Within r2SCAN meta-GGA, a substitutional Pb impurity at the Sn site (site 2 of 2) in ordered Sn₀.₅Ge₀.₂₅Si₀.₂₅O₂ [#44] (substitution level 1/8) is found to have a computed largest spacing between adjacent energy levels near the Fermi level of 2.228 eV and a computed E_gap (HOMO-LUMO) of 2.228 eV.
A substitutional Zn impurity at the B site (site 1 of 3) in AlBN₂ [#44] (x_Zn = 12.5%) was studied in HSE06+D3(BJ) (remark: doubtful: the cells may differ in a second way, such as a distortion that only some of them made, so their differences needn't come from the stated change), where its computed largest spacing between adjacent energy levels near the Fermi level equals 2.538 eV.
AgRhF₄ [#65] was studied in DFT-LDA, where its computed largest spacing between adjacent energy levels near the Fermi level equals 0.625 eV and its computed E_gap (HOMO-LUMO) equals 0.625 eV.
Within DSH, the neutral Se self-interstitial in Ca₅MnSe₆ [#12] (calculated in a cell of 36 atoms) is found to have a computed largest spacing between adjacent energy levels near the Fermi level of 3.216 eV, a computed E_gap (HOMO-LUMO) of 3.216 eV, a cell spin magnetic moment of 15 μ_B and a largest on-site spin moment of 4.786 μ_B.
A substitutional Sn impurity at the Si site in 2H-silicon carbide [#186] (substitution level 1/24) was studied in DD-RSH-CAM, where its computed largest spacing between adjacent energy levels near the Fermi level equals 3.447 eV and its computed E_gap (HOMO-LUMO) equals 3.447 eV. As measured, undoped SiC (2H, P63mc) has a band gap of 3.2 eV.
The neutral N self-interstitial in BaLaNO [#29] (calculated in a cell of 32 atoms) was studied in HSE06+SOC, where its computed largest spacing between adjacent energy levels near the Fermi level equals 1.450 eV, its computed E_gap (HOMO-LUMO) equals 1.450 eV, its cell spin magnetic moment equals 1 μ_B, its largest on-site spin moment equals 0.257 μ_B and its maximum absolute local orbital moment equals 0.011 μ_B.
Within HISS, a substitutional Zn impurity at the Al site in WAlO₄ [#12] (x_Zn = 16.7%) (remark: doubtful: the cell isn't fully relaxed) is found to have a computed largest spacing between adjacent energy levels near the Fermi level of 2.670 eV, a computed E_gap (HOMO-LUMO) of 2.670 eV, a cell spin magnetic moment of 1 μ_B and a largest on-site spin moment of 0.498 μ_B.
Within HSE06 hybrid DFT, ordered Cd₀.₆₂₅Zn₀.₃₇₅Se [#8] is found to have a computed largest spacing between adjacent energy levels near the Fermi level of 1.688 eV and a computed E_gap (HOMO-LUMO) of 1.688 eV.
Mg2Pb2SnS5 [C2/m] was studied in r2SCAN meta-GGA, where its computed largest spacing between adjacent energy levels near the Fermi level equals 0.236 eV and its computed E_gap (HOMO-LUMO) equals 0.236 eV.
A neutral Zn vacancy (site 6 of 6) in HgZn3S4 [R3m] (48-atom cell) was studied in HSE06 hybrid DFT, where its computed largest spacing between adjacent energy levels near the Fermi level equals 1.185 eV, its computed E_gap (HOMO-LUMO) equals 0.000 eV and its largest on-site spin moment equals 0.000 μ_B.
A substitutional Sb impurity at the S site (site 1 of 3) in enargite-type copper thiophosphate (substitution level 1/16) was studied in PBEsol+D3(BJ) (remark: doubtful: the moment doesn't fit the electron count, so bands are partly filled on this k-mesh), where its computed largest spacing between adjacent energy levels near the Fermi level equals 0.501 eV and its computed E_gap (HOMO-LUMO) equals 0.000 eV.
BaCu₂GeS₄ [#152] was studied in optPBE-vdW, where its computed largest spacing between adjacent energy levels near the Fermi level equals 1.136 eV and its computed E_gap (HOMO-LUMO) equals 1.136 eV. In experiments on it, the band gap is 2.47 eV (powder).
Nb4Rh5As5 [I-4] was studied in HSE06 hybrid DFT, where its computed largest spacing between adjacent energy levels near the Fermi level equals 1.469 eV and its computed E_gap (HOMO-LUMO) equals 1.469 eV.
Au substituting for Mg in ilmenite-type MgGeO3 [R-3] (1 in 8) was studied in HSE06 hybrid DFT, where its computed largest spacing between adjacent energy levels near the Fermi level equals 1.846 eV, its computed E_gap (HOMO-LUMO) equals 1.522 eV, its cell spin magnetic moment equals 1 μ_B and its largest on-site spin moment equals 0.596 μ_B. As measured, undoped MgGeO3 (Pbca) has an optical gap of 5.68 eV (polycrystal, 295 K, diffuse reflectance).
Within DFT (PBEsol), a neutral vacant Zn site (site 2 of 4) in Zn₇S₆Se [#44] (calculated in a cell of 28 atoms) is found to have a computed largest spacing between adjacent energy levels near the Fermi level of 1.888 eV and a computed E_gap (HOMO-LUMO) of 0.000 eV.
KNbO3 [Amm2] was studied in LC-ωPBE, where its computed largest spacing between adjacent energy levels near the Fermi level equals 8.747 eV and its computed E_gap (HOMO-LUMO) equals 8.747 eV.
Within DD-r2SCANH, a substitutional Si impurity at the Mg site (site 2 of 2) in β-magnesium molybdate [#12] (substitution level 1/4) is found to have a computed largest spacing between adjacent energy levels near the Fermi level of 2.285 eV, a computed E_gap (HOMO-LUMO) of 1.887 eV, a cell spin magnetic moment of 0.000 μ_B and a largest on-site spin moment of 0.745 μ_B. As measured, MgMoO4 (C2/m) has an optical gap of 4.97 eV (the energy at which the edge's Urbach tails converge, from 100 to 500 K, by optical absorption, on a single crystal).
AgCuCdSiTe₄ [#82] was studied in HSE06 hybrid DFT, where its computed largest spacing between adjacent energy levels near the Fermi level equals 1.187 eV and its computed E_gap (HOMO-LUMO) equals 1.187 eV.
ordered Sc₀.₅In₀.₁₂₅Ga₀.₃₇₅N [#156] was studied in GW (G0W0 from r2SCAN), where its computed largest spacing between adjacent energy levels near the Fermi level equals 2.277 eV and its computed E_gap (HOMO-LUMO) equals 2.277 eV.
W substituting for Bi in YCd2BiO6 [R3] (1 in 4) was studied in rev-vdW-DF2, where its computed largest spacing between adjacent energy levels near the Fermi level equals 1.089 eV and its computed E_gap (HOMO-LUMO) equals 0.000 eV.
A neutral vacant Sn site in LiZrRhSn [#216] (calculated in a cell of 32 atoms) was studied in r2SCAN+D3(BJ), where its computed largest spacing between adjacent energy levels near the Fermi level equals 0.810 eV and its computed E_gap (HOMO-LUMO) equals 0.000 eV.
A substitutional La impurity at the Gd site in GdH₂O₂Cl [#11] (substitution level 1/4) was studied in DFT (PBEsol), where its computed largest spacing between adjacent energy levels near the Fermi level equals 3.202 eV and its computed E_gap (HOMO-LUMO) equals 3.202 eV.
Within r2SCAN+D3(BJ), a substitutional Hf impurity at the Cd site in zinc-blende cadmium sulfide (substitution level 1/16) (remark: doubtful: the moment doesn't fit the electron count, so bands are partly filled on this k-mesh) is found to have a computed largest spacing between adjacent energy levels near the Fermi level of 1.653 eV and a computed E_gap (HOMO-LUMO) of 0.000 eV. In the lab, undoped CdS (sphalerite, F-43m) shows a band gap of 2.4 eV.
Within AM05, a neutral vacant Y site in Y₂Sc₄InN₇ [#12] (calculated in a cell of 42 atoms) is found to have a computed largest spacing between adjacent energy levels near the Fermi level of 0.971 eV and a computed E_gap (HOMO-LUMO) of 0.000 eV.